Computed values

According to DFT (PBEsol), fluorite-type AuGa2 has a density of states within about 0.2 eV of the Fermi level of 0.301 states/eV per atom, a mean Fermi velocity of 11.38 10⁵ m/s, a shear modulus (Hill average) of 17.85 GPa, a Young's modulus (Hill average) of 50.14 GPa, an elastic constant C11 of 101.9 GPa and an elastic constant C12 of 79.77 GPa.
According to DFT (PBEsol), GaBP2 [P3m1] (+3.6% biaxial strain in the (0001) plane, other dimensions held) has a hole mass (harmonic mean over directions) of 0.304 m_e, an energy relative to the unstrained cell of 31.07 meV/atom and a mean in-plane stress, positive in tension of 8.279 GPa.
In the lab, CaMg2Sb2 (P-3m1) shows a thermal conductivity of 4.55 W/(m K) (polycrystal, 295 K, laser flash). According to DFT (PBEsol), trigonal CaMg2Sb2 [No. 164] has a lowest optical phonon at the zone centre (negative if imaginary) of 77.34 cm⁻¹, a mean lattice thermal conductivity at 300 K of 4.912 W/(m K), a lattice thermal conductivity across the c axis at 300 K of 4.918 W/(m K), a lattice thermal conductivity along the c axis at 300 K of 4.899 W/(m K) and a mean lattice thermal conductivity at 300 K with a single isotope of each element of 4.966 W/(m K).
According to MS2, rock-salt TiC [Fm-3m] (at 6 GPa) has a density of states within about 0.2 eV of the Fermi level of 0.129 states/eV per atom.
At the GLLB-SC level, CdZnTe2 [R3m] shows a hole mass (harmonic mean over directions) of 0.209 m_e.
According to PET-OMAD-S (machine-learned potential), rhombohedral As2K4Zn [No. 166] has an elastic constant C44 of 2.91 GPa, a highest zone-centre vibration of the computed cell of 328.0 cm⁻¹, a Poisson's ratio (Hill average) of 0.320, a longitudinal speed of sound in a polycrystal of 3.099 km/s, a transverse speed of sound in a polycrystal of 1.595 km/s and an elastic Debye temperature of 161.8 K.
According to DFT (PBEsol), cubic CuLi3 [No. 221] has a Drude plasma energy (mean over directions) of 6.127 eV, a resistivity times mean free path, ρλ (mean over directions) of 10.59 10⁻¹⁶ Ω m², a Poisson's ratio (Hill average) of 0.305, a longitudinal speed of sound in a polycrystal of 4.329 km/s, a transverse speed of sound in a polycrystal of 2.292 km/s and an elastic Debye temperature of 311.2 K.
Experimentally, unstrained HfC (Fm-3m) has a resistivity of 37 μΩ cm (298 K). At the r2SCAN meta-GGA level, rocksalt hafnium carbide (+2% biaxial strain parallel to (001), zero out-of-plane strain) shows a resistivity at 300 K of 16.0 μΩ cm.